Simulation summary

According to PBEsol+SOC, ordered AlP<sub>0.375</sub>As<sub>0.625</sub> [No. 38] has a computed direct band gap of 1.233 eV.

At the BLYP level, AuAlSeTe [No. 160] shows an average volume per atom of 32 Å³ per atom.

At the DFT (PBE) level, VAlO<sub>3</sub> [No. 148] (remark: doubtful: the average over energy may be far from the value at the Fermi level itself, and can even change the other way) shows a DOS within ~0.2 eV of E<sub>F</sub> of 0.515 states/eV per atom.

At the mBJ level, Sr<sub>3</sub>HfSn<sub>2</sub>O<sub>9</sub> [No. 123] shows an electron band mass of 0.35 m_e.

According to r²SCAN+D3(BJ), MoSTe [No. 160] has a length of lattice vector a of 3.350 Å, a c lattice constant of 19.52 Å, a theoretical density of 6.711 g/cm³, an average distance from each atom to its closest neighbor of 2.518 Å, a minimum first-shell distance around Te of 2.708 Å and a longest Te bond length in the first coordination shell of 2.708 Å.

According to DFT (r2SCAN), spinel Sn3N4 [Fd-3m] (at 6 GPa) has an electron band mass of 0.14 m_e.

According to PBE+D3(BJ), alpha-lithium aluminum oxide has an electron band mass of 0.51 m_e.

At the MACE-MPA-0 (machine-learned potential) level, RuAl<sub>2</sub> [No. 139] (ε<sub>biax</sub> = -1% in the (001) plane) shows an average volume per atom of 14 Å³ per atom.

According to DFT (r2SCAN), CuBiF<sub>4</sub> [No. 166] has an E<sub>f</sub> of -2.0 eV atom⁻¹.

At the optB88-vdW level, Sn<sub>2</sub>PtS<sub>3</sub>Se<sub>3</sub> [No. 8] (ε<sub>biax</sub> = +2.4% in the (001) plane) shows an average volume per atom of 24 Å³ per atom.

According to DFT (PBEsol), Zr3Ti4N7 [C2/m] has a DOS within ~0.4 eV of E<sub>F</sub> of 0.399 states/eV per atom.

According to DFT (PBE), 3C-silicon carbide has an incompressibility of 213 GPa. As measured, it has a bulk modulus of 224 GPa (β (cubic)).

At the DFT (PBEsol) level, ReMoO6 [P4mm] (+3% uniaxial strain along [100], other dimensions held) shows an average distance from each atom to its closest neighbor of 1.863 Å, a minimum first-shell distance around O of 1.815 Å and a longest O bond length in the first coordination shell of 1.987 Å.

At the DFT (PBE) level, InAlPSb [No. 156] (ε<sub>biax</sub> = -1% in the (11-20) plane) shows a length of lattice vector a of 4.231 Å, a c lattice constant of 7.067 Å, a theoretical density of 4.427 g/cm³, an average distance from each atom to its closest neighbor of 2.565 Å, a minimum first-shell distance around Al of 2.511 Å and a longest Al bond length in the first coordination shell of 2.671 Å.

According to DFT (PBE), Pt<sub>2</sub>RuIrSi<sub>4</sub> [No. 6] (at 12 GPa) has a net magnetic moment μ of 0.0 μB per atom.

At the DFT (PBEsol) level, Ba<sub>6</sub>In<sub>2</sub>NF [No. 225] shows a DOS within ~0.2 eV of E<sub>F</sub> of 0.914 states/eV per atom.

At the DFT (PBEsol) level, Mg<sub>5</sub>Zn<sub>3</sub>SSe<sub>7</sub> [No. 160] shows a theoretical density of 3.867 g/cm³, an average distance from each atom to its closest neighbor of 2.483 Å, a length of lattice vector a of 4.083 Å, a c lattice constant of 80.52 Å and an average Mg-site bond length (4 nearest neighbors) of 2.529 Å.

At the DFT (PBEsol) level, MnCdSn<sub>2</sub>O<sub>6</sub> [No. 146] (same cell size and shape as CaCdSn<sub>2</sub>O<sub>6</sub>) shows a net magnetic moment μ of 0.5 μB per atom.

At the SevenNet-0 (machine-learned potential) level, BaHfNi<sub>4</sub>Al<sub>6</sub> [No. 191] (ε<sub>biax</sub> = -2.4% in the (0001) plane) shows an average volume per atom of 16 Å³ per atom.

At the DFT (PBEsol) level, BiScO3 [Pnma] (-1.5% uniaxial strain along [100]) shows a computed band gap E<sub>g</sub> of 2.8 eV.

According to DFT (PBE), ordered Mg<sub>0.5</sub>Zn<sub>2.5</sub>As<sub>2</sub> [No. 111] has a length of lattice vector a of 6.020 Å, a c lattice constant of 5.939 Å, a theoretical density of 5.022 g/cm³ and an average distance from each atom to its closest neighbor of 2.575 Å.

At the DFT (PBEsol) level, FeOsBi<sub>2</sub>I<sub>2</sub> [No. 10] (ε<sub>biax</sub> = -1.5% in the (100) plane) shows a computed band gap E<sub>g</sub> of 0.0 eV.

At the DFT (PBE) level, In<sub>2</sub>Al<sub>2</sub>AsPSb<sub>2</sub> [No. 25] shows a longest In bond length in the first coordination shell of 2.806 Å.

According to TPSS, TiSnS<sub>4</sub> [No. 164] (ε<sub>biax</sub> = +2.4% in the (0001) plane) (remark: doubtful: the gap is so narrow that the bands may be inverted) has an electron band mass of 0.77 m_e.

At the DFT (PBE) level, Li<sub>2</sub>TaSbO<sub>6</sub> [No. 83] shows an average volume per atom of 12 Å³ per atom.

According to DFT (PBE), rocksalt sodium chloride [No. 225] has a computed direct band gap of 5.004 eV. As measured, NaCl (Fm-3m) has a band gap of 8.8 eV (cubic).

According to GW (G₀W₀@PBE), rock-salt SrO [Fm-3m] has a computed band gap E<sub>g</sub> of 4.9 eV. Experiment gives it a band gap of 5.7 eV.

According to DFT (PBEsol), ordered In<sub>0.5</sub>Ga<sub>0.5</sub>S [No. 123] has a computed band gap E<sub>g</sub> of 0.0 eV.

At the DFT (PBE) level, Pb<sub>2</sub>TiNbO<sub>6</sub> [No. 25] shows a computed band gap E<sub>g</sub> of 0.0 eV.

At the revPBE level, ZrN [Fm-3m] (at 9 GPa) shows a Fermi-level density of states of 0.338 states/eV per atom and a mean magnitude of the group velocity on the Fermi surface of 10.11 10⁵ m/s.

At the PBE+U level, Eu<sub>2</sub>Fe<sub>15</sub>Ga<sub>2</sub>C<sub>3</sub> [No. 166] shows a largest local magnetic moment (spin contribution) of 6.680 Bohr magnetons.

At the MACE-MPA-0 (machine-learned potential) level, B1 silver(I) fluoride (ε<sub>biax</sub> = +0.5% in the (110) plane) shows an average volume per atom of 16 Å³ per atom. As measured, unstrained AgF (Fm-3m) has a volume of 14.89 Å³/atom (diffraction).